Computed values

Formula & Symmetry & Case & Theory & Remark & Result & experimental value \\
\hline
orthorhombic WReCo$_2$ & Amm2 & double counting: fixed, bands: pbesol, kelvin: 600 & PBEsol+DMFT at 600 K with a fixed double counting & - & magnetic ions' share of the states at the poorer edge of the gap by DMFT, taken as 0 if there is no gap or a wide band sets it 0.00 % & - \\
monoclinic Sc$_3$AsSe$_6$ & Cm & - & r2SCAN+rVV10 & - & net magnetic moment 0.0 μB/atom & - \\
rhombohedral V$_3$Mn$_3$RuGa & R-3m & double counting: fixed, bands: pbesol, kelvin: 600 & PBEsol+DMFT at 600 K with a fixed double counting & - & magnetic ions' share of the states at the poorer edge of the gap by DMFT, taken as 0 if there is no gap or a wide band sets it 0.00 % & - \\
orthorhombic La$_2$Mo$_2$Te$_5$ & Pmma & - & r2SCAN+rVV10 & - & volume 28 Å³/atom & - \\
triclinic Ag$_2$WO$_4$ & P1 & - & HSE06 & - & theoretical least direct gap 3.13 eV; density 6.79 g/cm³ & Ag2WO4 (Fd-3m): band gap 3.21 eV (powder, diffuse reflectance); Ag2WO4 (high-temperature, Pnn2): density 7.88 g/cm³ \\
rhombohedral Ca$_3$Y$_3$Ni$_4$Al$_6$O$_{24}$(10-11) & R-3c & - & r²SCAN & may be polar & surface energy 1.6 J/m2 & - \\
monoclinic PtGaAlO$_5$ & C2/m & - & r²SCAN & - & net magnetic moment 0.0 μB/atom & - \\
trigonal LiTlS$_2$ & P-3m1 & - & r2SCAN+rVV10 & - & net magnetic moment 0.0 μB/atom & - \\
monoclinic Au$_3$F$_8$ & P2$_1$/c & - & r2SCAN+rVV10 & the magnetic order is undecided & largest atomic moment 0.57 μB; magnetisation 0.08 T; lead of parallel spins over the best other order 0.0 meV per magnetic atom & - \\
triclinic BaNiTiO$_4$ & P1 & - & r2SCAN+U & - & volume 12 Å³/atom & - \\
monoclinic RhSF & C2/m & - & r²SCAN & - & shear modulus 22 GPa; Young's modulus 54 GPa & - \\
triclinic YCrNbO$_7$ & P-1 & - & r2SCAN+rVV10 & - & volume 14 Å³/atom & - \\